TiAuGa [F-43m, No. 216] by r2SCANh -> computed energy band gap 1.16 eV
NaBe4P3 [P-3m1, No. 164] by r²SCAN -> net magnetization 0.00 μB/atom
P4S13 [P1, No. 1] by r2SCAN+D4 -> cell volume per atom 29.9 Å³/atom
B1 TiC by r²SCAN -> formation energy per atom -0.96 eV per atom; vs experiment: formation enthalpy -44.1 kcal/mol (298 K, composition TiC0.996, corrected with newer TiO2 formation heat, combustion calorimetry)
CsSbTeSe [Pm, No. 6] by r2SCAN+rVV10 -> net magnetization 0.00 μB/atom
Na2FePtO5H [C2] by the learned potential PET-OMATPES, at its own relaxed structure and not DFT's -> equilibrium volume predicted by a machine-learned interatomic potential 10.74 Å³/atom, formation energy from a machine learning potential at its own optimized geometries -1.318 eV per atom, energy relative to competing phases from a machine-learning potential at its own optimized geometries 28 meV per atom
Mn3AlC [Pm-3m, No. 221], NM calculation by r²SCAN -> cell volume per atom 10.5 Å³/atom
Al3RhO6 [R-3, No. 148] by HSE -> computed energy band gap 4.46 eV
Cs5GdS4 [P4_2/nmc, No. 137] by GGA-PBE -> cell volume per atom 44.5 Å³/atom
CsS3 [P-1, No. 2] by r2SCAN+rVV10 -> cell volume per atom 30.1 Å³/atom; vs experiment: volume 30.64 Å³/atom (diffraction)
Rb3U4O13 [Cmcm] by r2SCAN+U -> ρ_calc 7.49 g/cm³, formation energy with respect to competing phases 133 meV per atom
Eu2H3S3Cl [Pm, No. 6] by r2SCAN+rVV10 -> maximum magnetic moment on an individual atom 6.84 μB, magnetisation μ_0M 0.88 T, FM stabilisation energy against the most favourable competing order 2 meV per magnetic atom
Ba2TiTeO6 [P4mm, No. 99] by HSE -> net magnetization 0.00 μB/atom
Na2MgZnP2 [P-4m2, No. 115] by HSEsol -> formation energy per atom -0.60 eV per atom
Rb2CuF5 [P4/mmm, No. 123] by HSE -> formation energy per atom -2.28 eV per atom
RbGaMo2O8 [P-3, No. 147] by r²SCAN -> ρ_calc 3.95 g/cm³, formation energy with respect to competing phases -10 meV per atom, cohesive energy per atom 5.30 eV per atom
Ba3NiTa2O9 [P-3m1, No. 164] by r2SCAN+U -> ρ_calc 7.95 g/cm³, formation energy with respect to competing phases -55 meV per atom; vs experiment: density 8.017 g/cm³ (1:2 ordered hexagonal perovskite, theoretical density from lattice parameters)
Ba2LaNbO6 [C2/m, No. 12] by HSE -> computed minimum direct energy gap 4.72 eV, ρ_calc 6.23 g/cm³, formation energy with respect to competing phases 3 meV per atom
ScBeAlC2 [P3m1, No. 156] by r²SCAN -> cell volume per atom 10.3 Å³/atom
KCoO2 [P2_1, No. 4] by r2SCAN+U -> formation energy per atom -1.40 eV per atom
CaLu2Se4 [C2/m] by HSEsol -> computed energy band gap 2.36 eV
Be2SiO4 [Cmmm, No. 65] by HSE -> computed minimum direct energy gap 9.52 eV; vs experiment: Be2SiO4 (R-3): band gap 8.5 eV (single crystal, 300 K, estimate from VUV reflection and luminescence excitation spectra)
CsTiCl4 [P4/mmm, No. 123] by r2SCAN+U+rVV10 -> computed energy band gap 1.58 eV
Ta4SiO12 [I-4, No. 82] by r²SCAN -> cell volume per atom 12.7 Å³/atom
Sc3TiVSi4 [P2_1, No. 4] by GGA-PBE -> formation energy per atom -0.74 eV per atom
KMnO2 [Pmma, No. 51] by r2SCAN+U+rVV10 -> maximum magnetic moment on an individual atom 3.33 μB, magnetisation μ_0M 0.00 T, FM stabilisation energy against the most favourable competing order -50.1 meV per magnetic atom
CsAu3Se2 [P-3m1] by r2SCAN+rVV10 -> cell volume per atom 29.3 Å³/atom; vs experiment: volume 29.64 Å³/atom (diffraction)
ZrCuAl2 [R-3m] by GGA-PBEsol -> formation energy per atom -0.47 eV per atom
Hf2Ti2Ag3 [I4/mmm, No. 139], NM calculation by r²SCAN -> ρ_calc 10.00 g/cm³, cohesive energy per atom 4.44 eV per atom, DOS at the Fermi level 0.52 per eV per atom
PtSnI6 [R-3] by r2SCAN+rVV10 -> cell volume per atom 36.2 Å³/atom
Cs2Al4O7 [P-1, No. 2] by r²SCAN -> cell volume per atom 15.9 Å³/atom
double perovskite Ba2MgTeO6 by r²SCAN -> ρ_calc 6.44 g/cm³, formation energy with respect to competing phases -88 meV per atom, cohesive energy per atom 5.03 eV per atom